With r²SCAN, we obtain for Ba$_2$LaSbO$_6$ [No. 148] (+2.25% shear strain between [1-100] and [11-20]) a strain energy of 0.915 meV/atom and a τ$_{shear}$ of 0.897 GPa.

With LDA, we obtain for L10 FePt [No. 123] (at 1.5 GPa) a magnetic moment of 1.5 μB per atom. Experimentally, FePt (P4/mmm) at ambient pressure has a net moment of 1.7 μB/atom.